First-principles data

delta-WN / r2SCAN meta-GGA / DOS within ~0.2 eV of EF 0.492 states/eV per atom / mean carrier speed at the Fermi energy 7.316 10⁵ m/s / modulus of rigidity (Hill average) 181.5 GPa / E_VRH 473.2 GPa / stiffness matrix element C11 689.8 GPa / stiffness matrix element C12 194.3 GPa [experiment: WN (phase not stated): Young's modulus 390 GPa (single crystal)]
ordered Sn0.5Si0.25Ge0.25O2 (space group Immm), -0.75% biaxial strain in the (001) plane / rigid-ion Morse (force field) / mean atomic volume 10.2 Å³ per atom
zincblende AlP (space group F-43m), +1.6% uniaxial strain along [110] / GFN1-xTB (tight binding) / elastic strain energy 1.616 meV/atom / tension-positive uniaxial stress 1.485 GPa
Sc2Ni2N3Cl3 (space group P-6m2) / DFT-LDA (remark: doubtful: it includes the strain energy of another functional's geometry) / E_f -0.86 eV atom⁻¹
TiO2-II (space group Pbcn) / revPBE / E_f -2.96 eV atom⁻¹ [experiment: TiO2 (rutile, P42/mnm): formation enthalpy -945 kJ/mol (298 K)]
CuSnO2 (space group I4mm) / LAK (remark: doubtful: it includes the strain energy of another functional's geometry) / E_f -1.12 eV atom⁻¹
ordered TiS1.5Se0.5 (space group P3m1), -2.4% biaxial strain in the (0001) plane / DFT (PBEsol) / DOS within ~0.2 eV of EF 0.295 states/eV per atom
Hf2Ti3MoN6 (space group Cm) / DFT (PBEsol) / mean atomic volume 10.1 Å³ per atom
LaFe3Si2 (space group P6/mmm), spins alternating (0001) planes / PW91 / net magnetization 0.00 μB/atom
ScIn2GaO6 (space group R3) / SevenNet-l3i5 (machine-learned potential) / E_f -2.09 eV atom⁻¹
rock-salt SnSe (space group Fm-3m) / RPBE (remark: doubtful: it includes the strain energy of another functional's geometry) / total-energy difference E − E_Pnma 0.74 meV/atom
smithsonite (ZnCO3) / SevenNet-l3i5 (machine-learned potential) / mean atomic volume 9.8 Å³ per atom [experiment: volume 9.39 Å³/atom (diffraction)]
B2 CoAl (space group Pm-3m), -2% biaxial strain in the (001) plane / DFT (PBEsol) / calculated E_gap 0.00 eV [experiment: unstrained CoAl (Pm-3m): band gap 0 eV (metallic, no gap)]
TiN / DFT (PBEsol) / DOS within ~0.4 eV of EF 0.401 states/eV per atom / frequency of the highest optical mode at Γ in the computed cell 565.4 cm-1
GaP (space group P63/mmc) / MACE-MPA-0 (machine-learned potential) / mean atomic volume 17.1 Å³ per atom [experiment: GaP (F-43m): volume 20.24 Å³/atom (diffraction)]
ordered MnCd0.5Zn0.5 (space group P4/mmm) / revTPSS / net magnetization 1.69 μB/atom
C15 HfCo2 / DFT (PBE) (remark: doubtful) / net magnetization 0.42 μB/atom
gahnite (ZnAl2O4) / DFT (PBEsol) / mean atomic volume 9.5 Å³ per atom [experiment: volume 9.44 Å³/atom (diffraction)]
cubic perovskite SrZrO3 / HSE06 hybrid DFT / calculated minimum direct band gap 5.237 eV
NbN (space group P63mc) / DFT (PBE) / DOS within ~0.2 eV of EF 0.295 states/eV per atom / mean carrier speed at the Fermi energy 3.216 10⁵ m/s
W2MoSi6 (space group C222), at 12 GPa / MACE-MPA-0 (machine-learned potential) / mean atomic volume 12.9 Å³ per atom
GaVS4 (space group Cmmm) / DFT (PBE) (remark: doubtful) / DOS within ~0.2 eV of EF 0.389 states/eV per atom
HfTiGeSi3 (space group C2), +1% uniaxial strain along [100] / DFT (PBEsol) / DOS within ~0.2 eV of EF 0.344 states/eV per atom / elastic strain energy 1.264 meV/atom / tension-positive uniaxial stress 2.573 GPa
W2GeSi3 (space group Cm) / r2SCAN meta-GGA / E_f -0.18 eV atom⁻¹